Computed values

* U3O8 (100) surface (Cmmm, no. 65), 10.4 Å film: PBEsol largest on-site spin moment 0.673 Bohr magnetons
* MnYbSb2 (P4/nmm, no. 129): PBEsol (remark: 4f levels left out; 4f moments left out) largest on-site spin moment 3.035 Bohr magnetons; vs experiment: MnYbSb2 (orthorhombic Pnma): ordered moment = 3.17 μB (single crystal, for Mn, single-crystal neutron diffraction)